First-principles data

WC-type tantalum monocarbide by PBE -> volume 11.7 Å³ per atom; vs experimental value: TaC (Fm-3m): volume 11.04 Å³/atom (diffraction)
indium aluminum phosphide (InAlP2) (space group No. 8) by PBEsol -> lattice constant a 13.29 Å, lattice constant b 4.008 Å, lattice constant c 11.34 Å, density 3.718 g/cm³, mean distance to the nearest neighbour 2.406 Å, β of the conventional cell 115.2 °
intermetallic Ag3CuCo2Sn2 (space group No. 38) by PET-OMat-S (machine-learned potential) -> shear modulus (Hill average) 20.56 GPa, Young's modulus (Hill average) 57.28 GPa, Poisson's ratio (Hill average) 0.393, longitudinal speed of sound in a polycrystal 3.536 km/s, transverse speed of sound in a polycrystal 1.484 km/s, elastic Debye temperature 196.3 K
N2STi2 (space group No. 36), at p = 4 GPa by PBEsol -> lattice constant a 10.92 Å, lattice constant b 5.680 Å, lattice constant c 5.159 Å, density 3.234 g/cm³, mean distance to the nearest neighbour 1.953 Å, shortest distance from N to its first shell of neighbours 1.873 Å
In2AlGaN4 (space group Pm) by r2SCAN -> calculated band gap 0.97 eV
yttrium scandium aluminum nitride (Y3Sc2AlN6) (space group No. 156), P3m1 configuration, 29% heteroatomic pairs by PBE -> lattice constant a 3.301 Å, lattice constant c 16.03 Å, density 5.132 g/cm³, mean distance to the nearest neighbour 2.306 Å
quartz (silicon dioxide) (space group No. 154), biaxial ε_∥ = +1%, (0001) plane by PBE -> volume 12.8 Å³ per atom; vs experimental value: unstrained SiO2 (P3221): volume 12.55 Å³/atom (diffraction)
lead tin titanium oxide (Pb2SnTiO6) (space group No. 160), biaxial ε_∥ = +1%, (0001) plane by PBE (remark: without LO-TO splitting) -> highest zone-center phonon 722 cm⁻¹
GeSi6Sn (space group No. 160), at p = 3 GPa by HSE06 -> calculated smallest direct gap 0.779 eV
zirconium hafnium nitride (Zr3Hf3N8) (space group No. 44) by r2SCAN (remark: doubtful) -> mean electronic relative permittivity 8.455
lead cadmium sulfide (PbCdS2) (space group No. 123) by rVV10 -> bulk modulus 60 GPa
KLi2PS4 (space group No. 121) by LDA -> electron effective mass 0.52 electron masses
K5Sr2Bi3 (space group I4/mmm) by MACE-MPA-0 (machine-learned potential) -> bulk modulus 14 GPa
intermetallic MgIn3 (space group No. 123), initial symmetry P4/mmm by LDA (remark: doubtful; without LO-TO splitting) -> highest zone-center phonon 210 cm⁻¹
scheelite-type yttrium chromate(V), biaxial ε_∥ = -2%, (001) plane by SCAN -> density of states within about 0.4 eV of the Fermi level 0.234 states/eV per atom, spin polarisation near the Fermi level 99.99 %, largest spin moment on one atom 0.992 μB
indium aluminum nitride (InAl3N4) (space group No. 8), ε_[001] = -1%, uniaxial by PBE+D3(BJ) (remark: doubtful) -> hole mass (harmonic mean over directions) 0.892 m_e